Rh4 Ta3 Ti1 in I4/mmm, no. 139 was studied in MS1, where its atomic volume equals 15 Å3/atom.

Sn1 Sr2 in Fm-3m, no. 225 (under an applied pressure of 4 GPa) was studied in WC, where its calculated E<sub>g</sub> equals 0.3 eV.

Cu3 Mo1 in Fm-3m, no. 225 was studied in PBEsol, where its atomic volume equals 12 Å3/atom.

As1 Cu1 in P-3m1, no. 164 was studied in HSE06 (remark: doubtful: it includes the strain energy of another functional's geometry), where its enthalpy of formation equals 0.1 eV per atom.

C2 Sc3 in P-3m1, no. 164 (under an applied pressure of 5 GPa) was studied in MS1, where its D(E) averaged from about 0.2 eV below to about 0.2 eV above E<sub>F</sub> equals 0.667 states/eV per atom.

Within TASK, Sc2B3N5 in Imm2 (remark: doubtful: the gap is so narrow that the bands may be inverted) is found to have a CBM effective mass of 0.30 m₀.

In the lab, HgTe (F-43m) shows a band gap of 0.0 eV (300 K). coloradoite (HgTe) was studied in TPSSh, where its calculated E<sub>g</sub> equals 0.0 eV.

Within PET-OMAD-S (machine-learned potential), Cu1 Ga2 Li1 Se4 in I-42m, no. 121 (+1% strain applied along the [100] axis) is found to have an atomic volume of 22 Å3/atom.

Within LDA, ordered Ge<sub>0.5</sub>SiSn<sub>0.5</sub>C in I-4m2, no. 119 is found to have a D(E) averaged from about 0.2 eV below to about 0.2 eV above E<sub>F</sub> of 0.171 states/eV per atom.

Measurements on unstrained ZnIn2S4 (R3m) find a band gap of 2.86 eV (single crystal, optical absorption at room temperature). 3R-ZnIn<sub>2</sub>S<sub>4</sub> (biaxial ε<sub>∥</sub> = +1.5%, (0001) plane) was studied in HSE06+D3, where its calculated E<sub>g</sub> equals 1.2 eV.

K2 O4 Se1 in I4/mmm, no. 139 was studied in PBEsol, where its lowest optical-branch frequency at the BZ center (negative for an imaginary mode) equals -353.3 1/cm.

Se1 Sn6 Te5 in C2/m, no. 12 (keeping the Pb<sub>6</sub>SeTe<sub>5</sub> lattice) was studied in PBEsol, where its calculated E<sub>g</sub> equals 0.0 eV.

C5 Nb1 Si3 Ta1 in P3m1, no. 156 was studied in PET-OMat-S (machine-learned potential), where its enthalpy of formation equals 0.0 eV per atom.

Al1 In2 N4 Y1 in P-42m, no. 111 was studied in RS-DDH, where its calculated minimum direct band gap equals 2.376 eV.

Within r2SCAN, Al2 Ba1 Mg6 in P4/mmm, no. 123 is found to have a D(E) averaged from about 0.2 eV below to about 0.2 eV above E<sub>F</sub> of 0.374 states/eV per atom.

orthorhombic MgSiN<sub>2</sub> in Pna2<sub>1</sub>, no. 33 (biaxial ε<sub>∥</sub> = +1.6%, (001) plane) was studied in HSE06+BSE, where its refractive index at λ = 589 nm from the Bethe–Salpeter equation equals 2.157.

Within MACE-MPA-0 (machine-learned potential), TaNb6Pd in Pm-3 is found to have an enthalpy of formation of -0.1 eV per atom.

Ag1 Mo1 Ni2 in I4/mmm, no. 139 was studied in PET-OMat-S (machine-learned potential), where its lowest optical-branch frequency at the BZ center (negative for an imaginary mode) equals 159.3 1/cm.

Within GFN1-xTB (tight binding), ordered Sn<sub>0.125</sub>Ge<sub>0.125</sub>Si<sub>0.75</sub> in Pm, no. 6 (strained +2.25% in shear between [100] and [001]) (remark: without LO-TO splitting) is found to have a highest Γ-point phonon frequency of 468 1/cm.

Within HSE06, Al2 As1 Bi1 in R3m, no. 160 is found to have a calculated minimum direct band gap of 0.378 eV.

Experimentally, unstrained Si3N4 (beta, P63/m) has a highest zone-centre phonon of 1045 cm⁻¹ (ceramic, 300 K, micro-Raman). β-Si<sub>3</sub>N<sub>4</sub> (under uniaxial strain of -2.25% in the [11-20] direction, other dimensions fixed) was studied in r2SCAN (remark: without LO-TO splitting), where its highest Γ-point phonon frequency equals 1095 1/cm.

Sc2RuPt in P4/mmm was studied in AM05, where its calculated E<sub>g</sub> equals 0.0 eV.

Within PBEsol, Co1 Cu7 in Fmmm, no. 69 is found to have a polycrystalline P-wave velocity of 5.275 km s⁻¹, a speed of sound (shear waves, polycrystal) of 2.631 km s⁻¹ and a Debye temperature derived from elastic moduli of 392.8 K.

Within PBEsol, Hg1 Mn5 S2 Te4 in P3m1, no. 156 (keeping the Cd<sub>5</sub>HgS<sub>2</sub>Te<sub>4</sub> lattice) is found to have a D(E) averaged from about 0.4 eV below to about 0.4 eV above E<sub>F</sub> of 0.436 states/eV per atom, a spin polarisation near the Fermi level of -77.18 % and a maximum local spin moment of 4.538 Bohr magnetons.

Within BEEF-vdW, In4NAs2Sb in I-4 is found to have a lowest optical-branch frequency at the BZ center (negative for an imaginary mode) of 46.37 1/cm.

Ga1 In1 Se2 Te2 Zn1 in C2, no. 5 was studied in PBEsol+U+D3(BJ)-ATM (remark: doubtful), where its CBM effective mass equals 0.10 m₀.

Within PBEsol, Nb1 Sb1 Zr2 in Ama2, no. 40 (remark: without LO-TO splitting) is found to have a highest Γ-point phonon frequency of 229 1/cm.

Within r2SCAN, As2 Cl3 F5 Rb2 in P1, no. 1 is found to have a calculated E<sub>g</sub> of 4.9 eV.

Within PBEsol, C2 Sc3 Te2 Y1 in P3m1, no. 156 (remark: doubtful) is found to have a phonon-limited resistivity along the c axis at 300 K of 341.0 μΩ-cm.

ordered MgBe<sub>2</sub>S<sub>1.5</sub>Se<sub>1.5</sub> in P3m1, no. 156 was studied in HSE06, where its calculated E<sub>g</sub> equals 3.9 eV.

Within PBEsol, Au1 Si1 Y1 in P6<sub>3</sub>mc, no. 186 is found to have an electron-phonon resistivity at 300 K of 102 μΩ-cm.

GaAlNSb in Pmn21 was studied in PBEsol+D4, where its D(E) averaged from about 0.2 eV below to about 0.2 eV above E<sub>F</sub> equals 0.302 states/eV per atom.